DFT results

compound; space group; system; theory; mean atomic volume [Å³ per atom]; experiment
monoclinic Y₂NO; C2/m, #12; -; HSE06; 14; -
hexagonal Ti₂S; P6₃/mmc, #194; -; MACE-MPA-0 (machine-learned potential); 16; Ti2S (Pnnm): volume 14.72 Å³/atom (diffraction)
fluorite-type PtGa2; Fm-3m; -; SevenNet-0 (machine-learned potential); 18; volume 17.21 Å³/atom (diffraction)
tetragonal Cd₃Se₂Te; I4̄m2, #119; -; SCAN; 30; -
CsNa4H5; C2/m; -; PBEsol; 18; -
tetragonal BaMg₂InGa; I4mm, #107; -; OFR2; 27; -
trigonal ordered In₀.₅Ga₀.₅As₀.₇₅Sb₀.₂₅; P3m1, #156; uniaxial strain ε = +1.6% along [11̄00]; LDA; 27; -
orthorhombic Ge₆SSe₃Te₂; Pmm2, #25; -; SOGGA; 22; -
cubic TiNiCuAl; F4̄3m, #216; pressure: 8 GPa; SCAN; 12; -
orthorhombic Zr₃Pd₄Bi₃As; I222, #23; -; PBEsol; 23; -
Nb5Cr; Cmmm; -2.4% biaxial strain in the (010) plane; r2SCAN; 17; -
hexagonal tungsten silicide; P6₂22, #180; uniaxial strain ε = -0.8% along [112̄0]; N12; 13; unstrained WSi2 (I4/mmm): volume 13.48 Å³/atom (diffraction)
tetragonal TiIr₂In; P4/mmm, #123; -; rMS-RPBEl; 16; -
tetragonal V₃Si₂; P4/mbm, #127; -; PET-MAD-S 1.6 (machine-learned potential); 13; -
cubic CaGeF₆; Fm3̄m, #225; pressure: 4 GPa; LDA; 15; -
PbCu2O3; P2/m; -; r2SCAN; 14; -
cubic LiPd₂H; Fd3̄m, #227; -; PBEsol; 15; -
tetragonal TaP (tantalum monophosphide); I4₁md, #109; ε_biax = +0.8% in the (001) plane; r2SCAN+SOC; 16; -
monoclinic Na₂In₃Br₅; C2/m, #12; -; r2SCAN+SOC; 32; -
trigonal Ta₄NbTiC₃; P3m1, #156; -; PBEsol; 13; -
rhombohedral CdS (cadmium(II) sulfide); R3m, #160; -; vdW-DF-cx; 25; CdS (F-43m): volume 24.81 Å³/atom (diffraction)
rhombohedral ordered PbSnSe₀.₅Te₁.₅; R3m, #160; ε_biax = -0.5% in the (0001) plane; r2SCAN; 32; -
Hf3ZrC2N2; Pmm2; -; optB88-vdW; 12; -
AgLa3Y2; P4/mmm; -; PBEsol; 31; -
PtGeSi; Imm2; -; vdW-DF-cx; 16; -
hexagonal diamond Si; P63/mmc; +1.5% biaxial strain in the (10-10) plane; GFN1-xTB (tight binding); 22; unstrained Si (Fd-3m): volume 20.02 Å³/atom (300 K, diffraction)
corundum-type vanadium trioxide; R3̄c, #167; ε_biax = -1.2% in the (101̄0) plane; r2SCAN; 10; unstrained V2O3 (R-3c): volume 9.86 Å³/atom (diffraction)
orthorhombic ZrSnO₄; Cmmm, #65; 1:1 superlattice; PBEsol; 12; -
hexagonal LiSrAs; P6₃/mmc, #194; -; r2SCAN; 24; LiSrAs (Pnma): volume 23.13 Å³/atom (295 K, diffraction)
BaN2; I4/mmm; -; LDA; 17; BaN2 (C2/c): volume 18.37 Å³/atom (295 K, diffraction)
triclinic AuSeO₃; P1̄, #2; -; r2SCAN+D3(BJ); 16; -
trigonal RuIr₂; P3̄m1, #164; -; vdW-DF3-opt1; 14; -